Benchmark for Y3Ir (Pnma)

### Debye temperature
| source | value | notes |
|---|---|---|
| r²SCAN | 190 K | calculated |
| experiment | 197 K | cementite Fe3C-type orthorhombic, ceramic, calorimetric, low-temperature heat capacity fit |

### Band gap
| source | value | notes |
|---|---|---|
| optPBE-vdW | 0.00 eV | calculated |
| DFT-LDA | 0.00 eV | calculated |
| HSE | 0.00 eV | calculated |
| GGA-PBEsol | 0.00 eV | calculated |
| TM | 0.00 eV | calculated |
| r²SCAN | 0.00 eV | calculated |
| r2SCAN+SOC | 0.00 eV | calculated |
| experiment | 0 eV | metallic, no gap |